Simulation summary

Within HSE06+D3(BJ), γ-InSe in R3m (at 3 GPa) is found to have a calculated minimum direct energy gap of 1.321 eV. Measurements on InSe (rhombohedral, R3m) at ambient pressure find a smallest direct gap of 1.35 eV.
Within GGA-PBEsol, In2Al5P7 in R3m is found to have a V/N of 22 Å³/atom.
intermetallic Co2LiSn in No. 225 was studied in GGA-PBEsol, where its lowest optical-branch frequency at the BZ center (negative for an imaginary mode) equals 200.8 cm⁻¹.
Ba2ZnO2Br2 in No. 12 was studied in r²SCAN, where its volumetric mass density equals 5.036 g/cm3, its mean nearest-neighbour distance equals 2.448 angstrom, its cell length a equals 11.84 angstrom, its b lattice parameter equals 4.251 angstrom, its cell parameter along the c axis equals 8.202 angstrom and its conventional unit-cell parameter β equals 121.8 deg.
Within LDA, SrNbOsGa in F-43m is found to have a lowest optical-branch frequency at the BZ center (negative for an imaginary mode) of 126.2 cm⁻¹.
Within r²SCAN, potassium rubidium palladium hydride (KRbPdH2) in No. 63 is found to have a volumetric mass density of 3.488 g/cm3, a mean nearest-neighbour distance of 2.163 angstrom, a cell length a of 5.962 angstrom, a b lattice parameter of 12.52 angstrom, a cell parameter along the c axis of 5.943 angstrom and an average distance d_avg from Rb to the 5 nearest atoms of 2.966 angstrom.
magnesium tin telluride (Mg3Sn2Te5) in No. 12 was studied in GW (G₀W₀@r2SCAN), where its calculated band gap equals 0.6 eV.
Mn2AuC in C2/m was studied in r²SCAN, where its V/N equals 12 Å³/atom.
Within LDA, Lu2S in P63mc is found to have a heat of formation of -1.3 eV per atom.
hafnium niobium carbide (HfNb2C3) in No. 164 was studied in r²SCAN, where its DOS near EF (about ±0.2 eV) equals 0.279 states/eV per atom, its direction-averaged Drude plasma frequency equals 5.300 eV, its Drude ħω_p (ab-plane component) equals 5.550 eV, its ωp ∥ c equals 4.762 eV, its direction-averaged resistivity scaling figure of merit (ρ0λ) equals 12.56 10⁻¹⁶ Ω m² and its ρ0λ within the basal plane equals 11.58 10⁻¹⁶ Ω m².
TiNbB2 in Pm was studied in r2SCAN+SOC, where its DOS near EF (about ±0.4 eV) equals 0.372 states/eV per atom and its mixing enthalpy with respect to Cmcm NbB and Cmcm TiB equals -9.708 meV atom⁻¹.
dinickel boride (Ni2B) in No. 140 (P = 1.5 GPa) was studied in r²SCAN, where its V/N equals 8 Å³/atom. In experiments on Ni2B (I4/mcm) at ambient pressure, the volume is 8.82 Å³/atom (diffraction).